crystal; symmetry; measured; theory; remark; calculated band-gap energy [eV]
PuHfBr6; C2/m; -; HSE06; -; 0.3
C8H3NOS2; P21/c; -; HSE06; -; 3.6
AuClF₂; Pnna; -; HSE06; -; 3.4
Ba2GeSe4; P21/m; -; GW (G0W0 from r2SCAN); -; 2.9
CrCuS₂; R3m; CrCuS2 (R3m): band gap = 0.83 eV (nanostructure, UV-vis-NIR absorption); HSE06; -; 1.5
VTi₂; Cmmm; -; r2SCAN; -; 0.0
Cr2UO6; P-31m; -; HSE06; -; 2.8
AlInSrGe₂; P3m1; -; HSE06; -; 0.0
AmYbO₄; R3̄m; -; HSE06; -; 0.5
BaAu4Si; Cmcm; -; HSE06; -; 0.0
La2MgO4; Cmce; -; HSE06; -; 4.7
AuAgBa₂; P2₁/m; -; r2SCAN; -; 0.0
Pd₂TiMgSb₂; I4̄2d; -; HSE06; -; 0.7
C₉H₁₀N₂O₄; P1̄; -; HSE06; -; 3.0
MoRu3; Imm2; -; HSE06; -; 0.0
Co₇Sb₂O₁₂; C2; -; HSE06; -; 2.1
BiAlS2; P3m1; -; HSE06; -; 0.0
Ba2PrPaS6; P21/c; -; r2SCAN+rVV10; 4f levels left out; 2.3
YCoTeO6; P-31c; -; HSE06; -; 4.6
ZrIn₂Cl₅F; I4mm; -; HSE06; -; 3.4
Cs4CaPu3O12; Im-3m; -; r2SCAN; -; 0.4
NiTa₂Te₅; Cmcm; -; HSE06; -; 0.0
CuNa₂SiS₄; I4̄; -; HSE06; -; 1.5
YAgRb₂Cl₆; P2₁/c; -; r2SCAN+rVV10; -; 4.2